Calculated properties

Formula & Symmetry & Functional & Result & observed \\
\hline
Ba$_{2}$Pd & Pnma & r2SCAN & highest vibration at Γ, without the longitudinal shift 93 cm⁻¹; lowest optical vibration 19 cm⁻¹; frequency of Ba in step with its own copies 65.3 cm⁻¹ & - \\
wolframite-type MgWO4 & P2/c & r2SCAN & highest vibration at Γ, without the longitudinal shift 921 cm⁻¹; strongest Raman line between 120 and 400 cm⁻¹ 360 cm⁻¹; scattering efficiency of the strongest Raman line between 120 and 400 cm⁻¹ 101.5 10⁻⁹ per cm and steradian; share of the strongest Raman line between 120 and 400 cm⁻¹ in the spectrum's area 9 %; scattering efficiency of all the Raman lines between 120 and 400 cm⁻¹, longitudinal ones aside 240.2 10⁻⁹ per cm and steradian & highest zone-centre phonon = 916.8 cm⁻¹ (wolframite, single crystal, Raman scattering) \\
La3YTi4O14 & R-3m & r2SCAN & highest vibration at Γ, without the longitudinal shift 735 cm⁻¹ & - \\
La$_{2}$MgMnO$_{6}$ & R-3 & r²SCAN+U & highest vibration at Γ, without the longitudinal shift 720 cm⁻¹; share of the strongest infrared line in the strength of all 23 %; strength of the strongest infrared line 2139 km/mol per formula unit; strength per volume of all the infrared lines 79.53 km/mol per Å³; frequency of the strongest infrared line 377 cm⁻¹ & - \\
orthorhombic LaYO$_{3}$ & - & r2SCAN & highest vibration at Γ, without the longitudinal shift 608 cm⁻¹; scattering efficiency of the strongest Raman line between 700 and 1400 cm⁻¹ 0.0 10⁻⁹ per cm and steradian; scattering efficiency of all the Raman lines between 700 and 1400 cm⁻¹, longitudinal ones aside 0.0 10⁻⁹ per cm and steradian & - \\
DyICl$_{2}$ & Cmcm & r²SCAN+rVV10 & highest vibration at Γ, without the longitudinal shift 275 cm⁻¹; strongest Raman line between 120 and 400 cm⁻¹ 143 cm⁻¹; scattering efficiency of the strongest Raman line between 120 and 400 cm⁻¹ 322.3 10⁻⁹ per cm and steradian; share of the strongest Raman line between 120 and 400 cm⁻¹ in the spectrum's area 57 %; scattering efficiency of all the Raman lines between 120 and 400 cm⁻¹, longitudinal ones aside 438.3 10⁻⁹ per cm and steradian & - \\
KMn(CO$_{3}$)$_{2}$ & P-1 & r²SCAN+U & highest vibration at Γ, without the longitudinal shift 1500 cm⁻¹; share of the strongest infrared line in the strength of all 47 %; strength of the strongest infrared line 4676 km/mol per formula unit; strength per volume of all the infrared lines 80.89 km/mol per Å³; frequency of the strongest infrared line 1295 cm⁻¹ & - \\
ScNbP & Pnma & r2SCAN & highest vibration at Γ, without the longitudinal shift 379 cm⁻¹; lowest optical vibration 132 cm⁻¹; root-mean-square frequency of the vibrations 249.4 cm⁻¹ & - \\
NiSi$_{3}$P$_{4}$ & I-42m & r²SCAN+rVV10 & highest vibration at Γ, without the longitudinal shift 511 cm⁻¹; frequency of the strongest infrared line 505 cm⁻¹; share of the strongest infrared line in the strength of all 35 %; strength of the strongest infrared line 916 km/mol per formula unit; strength per volume of all the infrared lines 19.02 km/mol per Å³ & - \\
BaAu4Ga4 & I4/m & r2SCAN & highest vibration at Γ, without the longitudinal shift 218 cm⁻¹; lowest optical vibration 29 cm⁻¹; frequency of Ba in step with its own copies 66.2 cm⁻¹ & - \\
Y3Au4Ga7 & Immm & r2SCAN & highest vibration at Γ, without the longitudinal shift 213 cm⁻¹; lowest optical vibration 39 cm⁻¹; frequency of Y in step with its own copies 119.2 cm⁻¹ & - \\
CaPt$_{5}$ & P6/mmm & r2SCAN & highest vibration at Γ, without the longitudinal shift 230 cm⁻¹; lowest optical vibration 52 cm⁻¹; frequency of Ca in step with its own copies 138.8 cm⁻¹ & - \\
AgInGeS4 & I-4 & r²SCAN+rVV10 & highest vibration at Γ, without the longitudinal shift 393 cm⁻¹; frequency of the strongest infrared line 308 cm⁻¹; share of the strongest infrared line in the strength of all 36 %; strength of the strongest infrared line 672 km/mol per formula unit; strength per volume of all the infrared lines 11.12 km/mol per Å³ & - \\
Sc2Au3Ga5 & Cmc21 & r2SCAN & highest vibration at Γ, without the longitudinal shift 228 cm⁻¹; lowest optical vibration 36 cm⁻¹; frequency of Sc in step with its own copies 165 cm⁻¹ & - \\
LuSb3O6 & R-3 & r2SCAN & highest vibration at Γ, without the longitudinal shift 687 cm⁻¹; scattering efficiency of the strongest Raman line between 120 and 400 cm⁻¹ 355.2 10⁻⁹ per cm and steradian; share of the strongest Raman line between 120 and 400 cm⁻¹ in the spectrum's area 10 %; scattering efficiency of all the Raman lines between 120 and 400 cm⁻¹, longitudinal ones aside 1638.7 10⁻⁹ per cm and steradian & - \\
Hf$_{2}$Ni$_{3}$As$_{3}$ & Pnma & r2SCAN & highest vibration at Γ, without the longitudinal shift 305 cm⁻¹; lowest optical vibration 51 cm⁻¹; root-mean-square frequency of the vibrations 182.5 cm⁻¹ & - \\
ordered Ge$_{0.25}$Si$_{0.75}$O$_{2}$ & P3$_{2}$21 & r2SCAN & highest vibration at Γ, without the longitudinal shift 1170 cm⁻¹; strongest Raman line between 120 and 400 cm⁻¹ 226 cm⁻¹; scattering efficiency of the strongest Raman line between 120 and 400 cm⁻¹ 30.0 10⁻⁹ per cm and steradian; share of the strongest Raman line between 120 and 400 cm⁻¹ in the spectrum's area 22 %; scattering efficiency of all the Raman lines between 120 and 400 cm⁻¹, longitudinal ones aside 51.8 10⁻⁹ per cm and steradian & - \\
Hg$_{4}$In$_{2}$O$_{7}$ & P6$_{3}$/mmc & r2SCAN & highest vibration at Γ, without the longitudinal shift 561 cm⁻¹ & - \\
delafossite CuFeO$_{2}$ & R-3m & r²SCAN+U & highest vibration at Γ, without the longitudinal shift 684 cm⁻¹; share of the strongest infrared line in the strength of all 76 %; strength of the strongest infrared line 1986 km/mol per formula unit; strength per volume of all the infrared lines 57.35 km/mol per Å³; frequency of the strongest infrared line 345 cm⁻¹ & highest zone-centre phonon = 692 cm⁻¹ (delafossite 3R rhombohedral, single crystal, 300 K, polarized micro-Raman) \\
Rb2IrN2 & P-3m1 & r2SCAN & highest vibration at Γ, without the longitudinal shift 1677 cm⁻¹; lowest optical vibration 40 cm⁻¹; root-mean-square frequency of the vibrations 501 cm⁻¹ & - \\
Ba(BrO$_{3}$)$_{2}$ & Fdd2 & r2SCAN & highest vibration at Γ, without the longitudinal shift 839 cm⁻¹; share of the strongest infrared line between 770 and 1250 cm⁻¹ in the strength of all 16 %; strength of the strongest infrared line between 770 and 1250 cm⁻¹ 496 km/mol per formula unit; strength per volume of all the infrared lines between 770 and 1250 cm⁻¹ 8.18 km/mol per Å³; strongest infrared line between 770 and 1250 cm⁻¹ 788 cm⁻¹ & - \\
Rb$_{2}$AgCrCl$_{6}$ & P-3m1 & r2SCAN & highest vibration at Γ, without the longitudinal shift 314 cm⁻¹; share of the strongest infrared line in the strength of all 42 %; strength of the strongest infrared line 444 km/mol per formula unit; strength per volume of all the infrared lines 3.76 km/mol per Å³; frequency of the strongest infrared line 306 cm⁻¹ & - \\
CaRhSi$_{2}$ & Cmcm & r2SCAN & highest vibration at Γ, without the longitudinal shift 430 cm⁻¹; lowest optical vibration 32 cm⁻¹; frequency of Ca in step with its own copies 177.3 cm⁻¹ & - \\
VSeCl & I-4m2 & r2SCAN & highest vibration at Γ, without the longitudinal shift 334 cm⁻¹; share of the strongest infrared line in the strength of all 54 %; strength of the strongest infrared line 144 km/mol per formula unit; strength per volume of all the infrared lines 4.07 km/mol per Å³; frequency of the strongest infrared line 240 cm⁻¹ & - \\
layered perovskite Ca$_{3}$Ti$_{2}$O$_{7}$ & - & r2SCAN & highest vibration at Γ, without the longitudinal shift 805 cm⁻¹; strongest Raman line between 120 and 400 cm⁻¹ 125 cm⁻¹; scattering efficiency of the strongest Raman line between 120 and 400 cm⁻¹ 441.6 10⁻⁹ per cm and steradian; share of the strongest Raman line between 120 and 400 cm⁻¹ in the spectrum's area 21 %; scattering efficiency of all the Raman lines between 120 and 400 cm⁻¹, longitudinal ones aside 1641.1 10⁻⁹ per cm and steradian & - \\
YHf$_{2}$B$_{6}$ & P6/mmm & r2SCAN & highest vibration at Γ, without the longitudinal shift 782 cm⁻¹ & - \\
Li$_{2}$Ti$_{4}$O$_{9}$ & P-3c1 & r2SCAN & highest vibration at Γ, without the longitudinal shift 847 cm⁻¹; strongest Raman line between 120 and 400 cm⁻¹ 164 cm⁻¹; scattering efficiency of the strongest Raman line between 120 and 400 cm⁻¹ 618.5 10⁻⁹ per cm and steradian; share of the strongest Raman line between 120 and 400 cm⁻¹ in the spectrum's area 24 %; scattering efficiency of all the Raman lines between 120 and 400 cm⁻¹, longitudinal ones aside 1674.2 10⁻⁹ per cm and steradian & - \\
PbCu$_{3}$Mg$_{3}$Cd$_{2}$V$_{6}$O$_{24}$ & P1 & r²SCAN+U & highest vibration at Γ, without the longitudinal shift 912 cm⁻¹; share of the strongest infrared line in the strength of all 13 %; strength of the strongest infrared line 4127 km/mol per formula unit; strength per volume of all the infrared lines 63.96 km/mol per Å³; frequency of the strongest infrared line 747 cm⁻¹ & - \\
YGa$_{3}$ & P6$_{3}$/mmc & r2SCAN & highest vibration at Γ, without the longitudinal shift 216 cm⁻¹; lowest optical vibration 94 cm⁻¹; frequency of Y in step with its own copies 142.8 cm⁻¹ & - \\
Al$_{3}$BN$_{4}$ & Cm & r2SCAN & highest vibration at Γ, without the longitudinal shift 849 cm⁻¹ & - \\
Ni$_{2}$V$_{4}$O$_{9}$ & Cc & r²SCAN+U & highest vibration at Γ, without the longitudinal shift 677 cm⁻¹; share of the strongest infrared line in the strength of all 6 %; strength of the strongest infrared line 1195 km/mol per formula unit; strength per volume of all the infrared lines 131.54 km/mol per Å³ & - \\
Ba$_{2}$GdCu$_{3}$O$_{6}$ & P4/mmm & r²SCAN+U & highest vibration at Γ, without the longitudinal shift 631 cm⁻¹; share of the strongest infrared line in the strength of all 25 %; strength of the strongest infrared line 1781 km/mol per formula unit; strength per volume of all the infrared lines 39.96 km/mol per Å³ & - \\